r2SCAN meta-GGA run on CsIn₃Ga₂O₈ (space group R3̄m), (0001) surface plane (remark: may be polar) finished: specific surface energy = 1.94 J/m^2
r2SCAN meta-GGA run on BaGaThTiN3 (space group Cmcm) finished: magnetization M = 0.00 Bohr magnetons per atom
r2SCAN meta-GGA run on GaS (space group Pnnm) finished: ΔH_f = -0.71 eV atom⁻¹; vs lab value: GaS (P63/mmc): formation enthalpy -46.4 kcal/mol, or -1.01 eV/atom (298 K, combustion calorimetry)
r2SCAN meta-GGA run on ZnAlTaO₅ (space group Cc) finished: ΔH_f = -2.77 eV atom⁻¹
r2SCAN+rVV10 run on Ba₂LaCu₂Si₂ (space group R3̄m) finished: barrier height for layer gliding = 0.22 meV/Å², interlayer sliding barrier (at the harder gap if there are two) = 0.22 meV/Å²
r2SCAN meta-GGA run on GdMg₁₁GaSi₁₁O₃₆ (space group Pm) (remark: the magnetic order is undecided) finished: magnetization M = 0.12 Bohr magnetons per atom
r2SCAN meta-GGA run on La₂Tm₃Ru₂ (space group P1̄), (100) surface plane finished: specific surface energy = 0.95 J/m^2
DD-RSH-CAM with spin-orbit coupling run on CaY₂Te₄ (space group Pnma) finished: theoretical energy band gap = 2.30 eV
RPBE run on RhPtSb₂ (space group Pmma), slab: large finished: H adsorption energy (RPBE) = -0.21 eV, S adsorption energy (RPBE) = -0.12 eV, ΔE_H* − ΔE_S* (RPBE) = -0.09 eV
HSE06 hybrid DFT run on Cs2TlVSe4 (space group Fddd) finished: theoretical energy band gap = 2.50 eV
r2SCAN meta-GGA run on YWN₃ (space group Pnma) finished: effective static dielectric constant seen by a point charge = 18.4
r2SCAN+rVV10 run on BaCu₂O₂ (space group I4₁/amd) finished: ΔH_f = -1.52 eV atom⁻¹
RPBE run on Ac6N5F (space group C2/m), (10-1) surface finished: RPBE molecular adsorption energy of N₂ = -0.20 eV
r2SCAN meta-GGA run on SrLa₅Al₈Th₂O₂₄ (space group P4̄m2) finished: ΔH_f = -3.56 eV atom⁻¹
HSE06 hybrid DFT run on TeO₃ (space group Pnma) finished: theoretical E_g^dir = 2.94 eV, theoretical E_g (with SOC) = 2.94 eV, volumetric mass density = 6.20 g/cm3, energy above the lowest-energy combination of other phases = 12 meV per atom; vs lab value: TeO3 (R-3c): density 5.07 g/cm³; TeO3 (VF3-type rhombohedral (phase I, beta-TeO3), R-3c): band gap 3.25 eV (powder)
r2SCAN meta-GGA run on VNiB₃ (space group I4₁/amd), (001) surface plane, non-spin-polarized finished: work function φ = 5.12 eV